crystal & space group & system & functional & remark & result & measured \\
\hline
rhombohedral GaAlV2O6 & R3, No. 146 & - & PBEsol & - & largest atomic spin magnetic moment 1.458 μ_B; enthalpy of mixing ΔH_mix from the R-3 end members VAlO3 and VGaO3 2.832 meV atom⁻¹ & - \\
1T-TaSe2 & P-3m1, No. 164 & 2D form, 3 ML & PBE+D3(BJ) & - & E_vac − E_F 4.75 eV & TaSe2 (P63/mmc): work function = 5.5 eV (film, 4 layers, in-situ ultraviolet photoemission) \\
tetragonal Nb3B2 & P4/mbm, No. 127 & hafnium-for-niobium substitution (6-fold site), sublattice concentration 1/18 & PBE & - & energy of substitution 0.34 eV & - \\
rhombohedral Mo6SbS8 & R-3, No. 148 & neutral sulfur vacancy defect (next to 4 Mo), 30-atom supercell, referenced to the pure elements & r2SCAN & doubtful: it includes the strain energy of another functional's geometry & E_f 1.70 eV & - \\
monoclinic Ga3In3Se5Te & Cm, No. 8 & 2D form, 2 ML & PBE0@PBE & - & calculated bandgap energy 2.44 eV & - \\
RhGe & P63mc & (11-20) surface, 7.4 Å film & PBE & - & mean nearest-neighbour (NN) spacing 2.384 Å; vertical distance between the film's topmost and bottommost nuclei 5.389 Å; closest atom–atom distance 2.363 Å & - \\
orthorhombic InAgS2 & Pna2_1, No. 33 & - & LDA & doubtful: it includes the strain energy of another functional's geometry & formation energy from the elements -0.47 eV per atom & - \\
trigonal GeBi2Sb2Te7 & P3m1, No. 156 & arsenic-for-tellurium substitution (site 2 of 7), sublattice concentration 1/21 & rev-vdW-DF2 & doubtful & energy of substitution 0.69 eV & - \\
rhombohedral SnMgSTe & R3m, No. 160 & (11-20) surface plane, 18.3-Å-thick slab & PBE & doubtful: it includes the strain energy of another functional's geometry & surface energy 0.27 J m⁻² & - \\
trigonal V2ScCs3O8 & P-3m1, No. 164 & neutral oxygen vacancy defect (2-fold site), cell size N_atoms = 28 & PBE & - & avg. 1NN radial relaxation around the defect (+ outward, − inward) 0.220 Å; largest host-atom relaxation distance 0.220 Å & - \\
MoWSi4 & - & film, in (010) orientation,, ~8 Å thick ({001} of the parent tetragonal lattice), outermost Si replaced by As & PBE & doubtful & DOS near E_F (about ±0.2 eV) 0.782 states/eV per atom & - \\
monoclinic Si2SnGe & P2_1/m, No. 11 & - & PET-MAD-S 1.6 (machine-learned potential) & - & formation energy from the elements 0.10 eV per atom & - \\
rhombohedral NbTa3Li4O12 & R3, No. 146 & - & MACE-MPA-0 (machine-learned potential) & - & incompressibility 112 GPa & - \\
InGaZnO4 & R3m & - & HSE06@PBE & - & calculated largest energy gap near the Fermi level 2.850 eV; calculated electronic gap between occupied and empty levels 2.850 eV & InGaZnO4 (phase not stated): band gap = 3.4 eV \\
GaB2P3 & Cmc21 & - & MACE-MPA-0 (machine-learned potential) & - & Voigt–Reuss–Hill shear modulus 55.31 GPa; aggregate Young's modulus Y (VRH) 139.8 GPa; Poisson's ratio (Voigt–Reuss–Hill average) 0.264; Vickers hardness predicted by an empirical model 8.352 GPa & - \\
GaP & - & (110) surface plane, 7.8-Å-thick slab & WC & - & calculated bandgap energy 1.17 eV & GaP (F-43m): band gap = 2.2 eV (p-type) \\